When GeBr4 (space group C2/c) is calculated with PBEsol+D3(BJ), the computed band gap is 3.1 eV.

We ran PET-OMat-S (machine-learned potential) on Ag2CdGeTe3S (space group Cm) (Cm order with 50% unlike pairs) and found that its formation energy is -0.2 eV/atom.

We ran mBEEF on RbLiGeF6 (space group P312) and found that its onset of strong absorption (10 per μm) is 7.959 eV, its reflectance at 589 nm is 2.413 %, its refractive index at 589 nm is 1.368, its extinction coefficient at 589 nm is 0.000, its refractive index at 193 nm is 1.460 and its extinction coefficient at 193 nm is 0.000.

We ran rev-vdW-DF2 on the calcium cobalt iodide Ca2CoI6 (space group P-31m) (at 1 GPa) and found that its magnetic moment is 0.3 μB/atom.

We ran LDA on Mg2TiGeO6 (space group C2/m) and found that its computed smallest direct gap is 2.476 eV.

We ran r2SCAN on CaP2GeO6 (space group R-3) (remark: doubtful: the cell's symmetry or starting geometry may have kept it from a lower structure) and found that its density is 3.282 g/cm³, its mean distance to the nearest neighbour is 1.715 Å, its lattice constant a is 5.310 Å, its lattice constant c is 16.82 Å and its mean distance from the P site to its 3 nearest neighbours is 1.546 Å.

We ran SevenNet-l3i5 (machine-learned potential) on the potassium nickel selenide KNi2Se2 (space group I4/mmm) and found that its volume is 20 Å³/atom. Measurements on KNi2Se2 (I4/mmm) find a volume of 20.49 Å³/atom (300 K, diffraction).

We ran HSE06 on Pb5S2Se2Te (space group C2/m) (-1.5% uniaxial strain along [010]) and found that its computed band gap is 0.8 eV.

When intermetallic CrNi6Sn (space group P4/mmm) is calculated with PET-OMat-S (machine-learned potential), the lowest optical phonon at the zone centre (negative if imaginary) is 118.8 cm⁻¹.

When the scandium titanium iron carbide ScTiFe2C (space group P4/mmm) is calculated with PBEsol, the lattice constant a is 3.842 Å, the lattice constant c is 4.084 Å and the mean distance from the Ti site to its 2 nearest neighbours is 2.042 Å.

We ran MACE-MPA-0 (machine-learned potential) on intermetallic MgCo2In (space group P4/mmm) and found that its bulk modulus is 104 GPa.

We ran HSE06 on the zirconium tantalum germanide Zr2TaGe6 (space group C222) and found that its computed band gap is 0.0 eV.

When TiCu4 (space group I4/m) is calculated with PBEsol+DMFT, the largest lasting moment of a d shell in the paramagnet is 0.240 μB, the largest instantaneous moment of a d shell is 1.688 μB and the mass enhancement of the quasiparticles is 1.192.

When the hafnium niobium nitride HfNb2N (space group P4/nmm) is calculated with r²SCAN-L, the formation energy is -0.9 eV/atom.

We ran mTASK on Ba3HfTiMnO9 (space group P3m1) and found that its largest spin moment on one atom is 3.229 μB.

We ran SCAN+rVV10 on LiNbO3-type ZnSnO3 (space group R3c) (+3.6% uniaxial strain along [1-100]) and found that its computed smallest direct gap is 1.755 eV. Experiment gives unstrained ZnSnO3 (R3c) a band gap of 3.4 eV.

We ran MS0 on Sr3SnGe5P6 (space group Cm) (on the lattice of Ca3SnGe5P6) (remark: doubtful: so small a gap may close between the k-points) and found that its computed band gap is 0.0 eV.

We ran HSE06 on Sr2CuF8 (space group C2/m) and found that its largest spin moment on one atom is 0.554 μB.

We ran rVV10 on the iron niobium fluoride FeNbF6 (space group Fm-3m) (at 1.5 GPa) and found that its computed band gap is 0.0 eV.

We ran r2SCAN on the niobium nickel germanide NbNiGe (space group Pnma) and found that its lattice constant a is 6.295 Å, its lattice constant b is 3.754 Å, its lattice constant c is 7.170 Å, its density is 8.790 g/cm³, its mean distance to the nearest neighbour is 2.448 Å and its shortest distance from Nb to its first shell of neighbours is 2.681 Å.

When C14H8Se2 (space group P21/c) (at 3 GPa) is calculated with PET-OMAD-S+D3(BJ) (machine-learned potential), the volume is 9 Å³/atom. When C14H8Se2 (P21/c) at ambient pressure is measured, the volume is 12.07 Å³/atom (298 K, diffraction).

When intermetallic Ti5Pt4Au (space group P4/mmm) is calculated with PBEsol+DMFT, the largest lasting moment of a d shell in the paramagnet is 0.332 μB, the largest instantaneous moment of a d shell is 1.666 μB and the mass enhancement of the quasiparticles is 1.294.

We ran vdW-DF-cx on Sn3Si5C6Ge2 (space group P3m1) (remark: doubtful: it includes the strain energy of another functional's geometry) and found that its formation energy is 0.4 eV/atom.

We ran r2SCAN on the niobium chromium carbide Nb3CrC3 (space group R3m) (-0.75% biaxial strain in the (0001) plane) and found that its strain normal to the (0001) plane is 0.541 %.